DFT results

GGA-PBE gives AlCu$_2$Ni (P2/m, monoclinic) (-1% biaxial strain in the (001) plane) a volume of 12.0 Å³/atom.
r²SCAN predicts that FeSi$_2$ (P4/mmm, tetragonal) has a volume of 12.2 Å³/atom. In the lab, it shows a volume of 12.47 Å³/atom (diffraction).
vdW-DF-cx gives VWO$_4$ (P2$_1$/c, monoclinic) (spins ferromagnetic) (remark: doubtful) a volume of 10.5 Å³/atom.
GGA-PBE predicts that ordered In$_{0.5}$Al$_{1.5}$O$_3$ (Cm, monoclinic) (+1% biaxial strain in the (001) plane) has a volume of 11.0 Å³/atom.
r2SCAN+D4 predicts that beta-quartz SiO$_2$ (+1% biaxial strain in the (11-20) plane) has a volume of 13.8 Å³/atom. As measured, unstrained SiO2 (P6222) has a volume of 13.23 Å³/atom (diffraction).
GGA-PBE predicts that VO2 (I4/m) (spins alternating (001) planes) has a volume of 12.3 Å³/atom. As measured, VO2 (P21/c) has a volume of 9.79 Å³/atom (diffraction).
MACE-MPA-0 (machine-learned potential) predicts that GaSb (+4.5% biaxial strain in the (001) plane) has a volume of 30.8 Å³/atom.
GGA-PBE predicts that In2Ga3AlN6 (P3m1) (-1.6% biaxial strain in the (11-20) plane) has a volume of 12.7 Å³/atom.
GFN1-xTB (tight binding) gives ScB7N8 (Cm) (+2% uniaxial strain along [010]) a volume of 9.2 Å³/atom.
PET-OMat-S (machine-learned potential) predicts that Ruddlesden-Popper HfSr$_2$O$_4$ has a volume of 15.5 Å³/atom.
GGA-PBEsol predicts that MoAs (P6$_3$/mmc, hexagonal) has a volume of 15.8 Å³/atom.
GGA-PBE gives CrMoN2 (P3m1) a volume of 9.2 Å³/atom.
MACE-MPA-0+D3(BJ) (machine-learned potential) predicts that NbBiLi$_2$O$_6$ (R3, rhombohedral) (-1% biaxial strain in the (10-10) plane) has a volume of 11.2 Å³/atom.
GGA-PBE gives tetragonal RbSn2PCl6 (P4/mmm, tetragonal) a volume of 33.1 Å³/atom.
PET-OMat-S (machine-learned potential) gives ordered Hf$_{0.75}$Zr$_{0.25}$N (Cmmm, orthorhombic) (+1% uniaxial strain along [001]) a volume of 11.8 Å³/atom.
PBEsol+D3(BJ) predicts that InSbSe$_2$Te (R3m, rhombohedral) (-1% biaxial strain in the (0001) plane) has a volume of 25.5 Å³/atom.
MACE-MPA-0 (machine-learned potential) predicts that SnSrO$_3$ (P4/mbm, tetragonal) has a volume of 13.7 Å³/atom. When SnSrO3 (Pnma) is measured, the volume is 13.07 Å³/atom (diffraction).
GGA-PBEsol gives ordered Mg$_{0.5}$Zn$_{0.5}$O (C2/m, monoclinic) (-1.5% biaxial strain in the (001) plane) a volume of 9.4 Å³/atom.
EAM (force field) predicts that L12 Ni$_3$Fe has a volume of 10.4 Å³/atom. Experiment gives it a volume of 11.14 Å³/atom (diffraction).
GGA-PBE gives Lu2Fe4SnSi3 (Pma2) a volume of 14.9 Å³/atom.
PET-OMAD-S (machine-learned potential) predicts that Ga$_2$In$_4$P$_5$As (Pm, monoclinic) has a volume of 24.0 Å³/atom.
GGA-PBE gives δ-WC a volume of 10.5 Å³/atom. Experimentally, it has a volume of 10.38 Å³/atom (diffraction).
MACE-MPA-0 (machine-learned potential) predicts that Hg4Sn2S5Te (P3m1) (at 1 GPa) has a volume of 23.5 Å³/atom.
PBE+D3 gives HgTe (P3221) (+0.75% biaxial strain in the (0001) plane) a volume of 30.7 Å³/atom. In the lab, unstrained HgTe (F-43m) shows a volume of 34.01 Å³/atom (diffraction).
GGA-PBEsol gives HfZn$_4$SiO$_8$ (I$\bar{4}$, tetragonal) a volume of 12.4 Å³/atom.
GGA-PBEsol gives Sn$_4$PbTe$_5$ (I4/mmm, tetragonal) a volume of 31.6 Å³/atom.
SevenNet-0 (machine-learned potential) predicts that AlGa$_2$In$_3$N$_6$ (Cm, monoclinic) (-1% uniaxial strain along [001]) has a volume of 13.6 Å³/atom.
GGA-PBE predicts that CuNaClI (P4/mmm, tetragonal) has a volume of 25.1 Å³/atom.
GGA-PBE gives ordered Si$_{1.5}$Ge$_{0.5}$C (P3m1, trigonal) a volume of 13.2 Å³/atom.
LDA predicts that Al4PAs2Sb (P3m1) has a volume of 23.1 Å³/atom.
PET-MAD-S 1.6 (machine-learned potential) predicts that breithauptite (NiSb) (P63/mmc) (+1% biaxial strain in the (0001) plane) has a volume of 17.3 Å³/atom. Measurements on unstrained NiSb (P63/mmc) find a volume of 17.22 Å³/atom (diffraction).
PET-OMAD-S (machine-learned potential) gives GaInAsP (Pmm2, orthorhombic) a volume of 24.0 Å³/atom.